Calculated properties

crystal; symmetry; case; functional; remark; result; experiment
ScTe; P63/mmc; N incorporated on the Te sublattice (site 2 of 2), 1 out of 16; DFT (r2SCAN); doubtful; substitution energy E_sub 1.0 eV; -
VIrCoGa; F-43m; Pt substituting for Co, 1 in 8; DFT (r2SCAN); -; substitution energy E_sub 0.3 eV; -
TaN; P-62m; Ag substituting for Ta (3-fold site), 5.56% Ag; hybrid DFT (HSE06); -; electronic DOS in a window of about ±0.4 eV centered on the Fermi energy 0.156 states/eV per atom; -
Ba2AuN; R-3m; -; DFT (r2SCAN); doubtful; directional harmonic mean hole mass ⟨1/mh*⟩⁻¹ 0.545 m₀; -
LaPtGa2; Cmcm; (001) facet, 8.6-Å-thick slab; r2SCAN+SOC; -; electronic DOS in a window of about ±0.2 eV centered on the Fermi energy 0.836 states/eV per atom; -
Fe5Si; Cmmm; (010) facet, 11.8-Å-thick slab; hybrid DFT (HSE06); -; "electronic DOS in a window of about ±0.2 eV centered on the Fermi energy 0.352 states/eV per atom; electron spin polarization in an energy window around EF -36.70 %; largest local spin magnetic moment μ_spin 3.118 μ_B"; -
Cd2HgSeTe2; P3m1; neutral vacancy on the Hg sublattice (site 1 of 2), 36-atom supercell, referenced to the pure elements; r2SCAN+D3(BJ); doubtful: it includes the strain energy of another functional's geometry; defect formation enthalpy ΔHf 1.9 eV; -
MgLa2Al; Fm-3m; (110) facet, 13.5-Å-thick slab; rMGGAC; -; workfunction 3.3 eV; -
TaNb2CN2; P3m1; Se incorporated on the C sublattice (site 1 of 2), 1 out of 8; DFT (r2SCAN); -; "a-axis lattice constant 3.022 angstrom; cell length c 16.80 angstrom; average bond length at the dopant site (6 nearest neighbors) 2.409 angstrom; relative change in mean atomic volume 2.616 %"; -
MgNi2In; P4/mmm; neutral antisite Mg on the Ni sublattice, 32-atom supercell, referenced to the pure elements; r2SCAN+rVV10; -; defect formation enthalpy ΔHf 0.7 eV; -
La3RuIn; R3c; -; DFT (r2SCAN); -; "a-axis lattice constant 8.211 angstrom; cell length c 15.66 angstrom"; -
SnGe3SeTe3; Cm; Al substituting for Ge (site 3 of 3), 1 in 18; PET-OMat-S (machine-learned potential); -; substitution energy E_sub -0.2 eV; -
Zr4Au4Al3Ga; P-43m; -; MACE-MPA-0 (machine-learned potential); -; incompressibility 106 GPa; -
triclinic BiTaO4; -; Zn incorporated on the Bi sublattice (site 2 of 2), 1 out of 4; hybrid DFT (HSE06); -; "calculated largest energy gap near the Fermi level 3.467 eV; calculated ε(lowest unoccupied) − ε(highest occupied) 0.427 eV; total magnetic moment per cell 1 μ_B; largest local spin magnetic moment μ_spin 0.206 μ_B"; undoped BiTaO4 (P-1): band gap 3.06 eV (powder, UV-vis diffuse reflectance)
BaPt4Al6; P-6m2; neutral vacancy on the Al sublattice (12-fold site), 33-atom supercell, referenced to the pure elements; SOGGA; doubtful: it includes the strain energy of another functional's geometry; defect formation enthalpy ΔHf 2.4 eV; -
Cd2HgMg2S4Se; Imm2; -; SevenNet-l3i5 (machine-learned potential); doubtful: the cell and its end members may not have kept one structure; Cd3Mg2S4Se–Hg3Mg2S4Se mixing energy (Imm2 endmembers as reference) -0.992 meV per atom; -
Sc10Sb3Te3; P-62m; -; hybrid DFT (HSE06); -; electronic DOS in a window of about ±0.4 eV centered on the Fermi energy 0.583 states/eV per atom; -
Cs2AgAuCl2Br4; I4/mmm; (100) facet, 15.1-Å-thick slab; hybrid DFT (HSE06); -; calculated band gap 1.9 eV; -
BaZn; Pm-3m; (110) facet, 16.9-Å-thick slab; vdW-DF-cx; -; electronic DOS in a window of about ±0.2 eV centered on the Fermi energy 0.742 states/eV per atom; -
orthorhombic perovskite YScO3; -; -; r2SCAN+D3(BJ); -; formation energy -3.9 eV/atom; -
Nb2RuTe4; C2/m; (110) surface, 10.6 Å film; SevenNet-l3i5 (machine-learned potential); -; surface formation energy 0.6 J m-2; -
InBi; P4/nmm; -; hybrid DFT (HSE06); -; electronic DOS in a window of about ±0.4 eV centered on the Fermi energy 0.279 states/eV per atom; -
InAl5As6; R3; neutral vacancy on the As sublattice (site 3 of 4), 24-atom supercell, referenced to the pure elements; MS0; doubtful: it includes the strain energy of another functional's geometry; defect formation enthalpy ΔHf 4.7 eV; -
ScBiO3; P-1; neutral Sc-on-Bi antisite, 30-atom cell; DFT-PBEsol; -; median energy of optical excitations 6.130 eV; -